DFT results

Formula & Symmetry & System & Functional & Calculated min. direct gap [eV] & observed \\
\hline
boron nitride & Fmm2 & 2D sheet, 3-layer slab & HSE06@PBE & 5.530 & BN (hexagonal (layered), P63/mmc): smallest direct gap 6.42 eV (film, 300 K, photocurrent excitation spectroscopy) \\
titanium tin oxide (TiSnO$_{4}$) & Cmmm & (010)-oriented surface, 6.7 Å thick layer & PBE & 2.260 & - \\
BiSbTe$_{3}$ & R3m & 2D sheet, 3-layer slab & revPBE+D3(BJ) & 0.367 & - \\
(110) sodium metaantimonite surface & C2/c & 9.2 Å thick layer & HSE06@PBE & 2.808 & - \\